DFT (r2SCAN) run on magnesium ruthenium tin antimonide (Mg2Ru5Sn2Sb) [R-3m, #166] finished: heat of formation = -0.19 eV per atom
r2SCAN+U+rVV10 run on MnCl2 [Pnnm] finished: net spin moment = 0.00 μB/atom
r2SCAN+D3, harmonic run on LiCl·6H2O [C2, #5] finished: softest optical mode frequency at the Γ point (r2SCAN, negative for an unstable mode) = 55 cm-1, highest zone-centre mode frequency from r²SCAN, neglecting LO–TO splitting = 3555 cm-1, r2SCAN minimum phonon frequency ω_min over cell-doubling modes (< 0 if imaginary) = 28 cm-1, r2SCAN most negative phonon frequency (0 if no imaginary modes) = 0 cm-1, phonon cutoff frequency from r2SCAN = 3612 cm-1, r2SCAN phonon frequency averaged over all modes = 1163 cm-1
DFT-PBE run on Ag2BaS2 [P-3m1] finished: heat of formation = -0.90 eV per atom
PBE0 run on Pb3ZrF10 [Pnma] finished: calculated band-gap energy = 7.13 eV
DFT (r2SCAN) run on LaGaAl intermetallic [P-6m2, #187] finished: heat of formation = -0.69 eV per atom
r2SCAN+U+rVV10 run on Na2CoO3 [Cmc21] finished: calculated band-gap energy = 1.63 eV
r2SCAN+D4 run on RhO2H (rhodium oxyhydroxide) [Pnnm, #58] finished: average volume per atom = 8.1 Å³ per atom
r2SCAN+D4 run on BiLi4Se2I3 [R3m, #160] finished: theoretical density = 4.47 g/cm3
r2SCAN+U run on CaMnTc2O6 [R3] finished: net spin moment = 0.50 μB/atom
r2SCAN+rVV10 run on Mn2CrI3Br4 [C2/m] finished: max. atomic moment = 4.47 Bohr magnetons, net magnetization = 0.48 T, magnetic energy difference ΔE = E_other − E_FM (lowest-energy other order) = 2.7 meV per magnetic atom
DFT (r2SCAN) run on YRuSi [P4/nmm], no spin finished: average volume per atom = 19.2 Å³ per atom
r2SCAN+rVV10 run on Hg2WO4 (mercurous tungstate) [P2/c, #13] finished: heat of formation = -1.43 eV per atom; vs experimental value: Hg2WO4 (phase not stated): formation enthalpy = -958 kJ/mol (298 K)
DFT-PBE run on TbPdCu4 intermetallic [F-43m, #216] finished: heat of formation = -0.36 eV per atom
r2SCAN+rVV10 run on Cs3Ge5H [P63/mmc, #194] finished: heat of formation = -0.12 eV per atom
DFT-PBE run on CsNiBr3 (cesium nickel bromide) [P63/mmc, #194] finished: average volume per atom = 32.6 Å³ per atom; vs experimental value: volume = 29.66 Å³/atom (100 K, diffraction)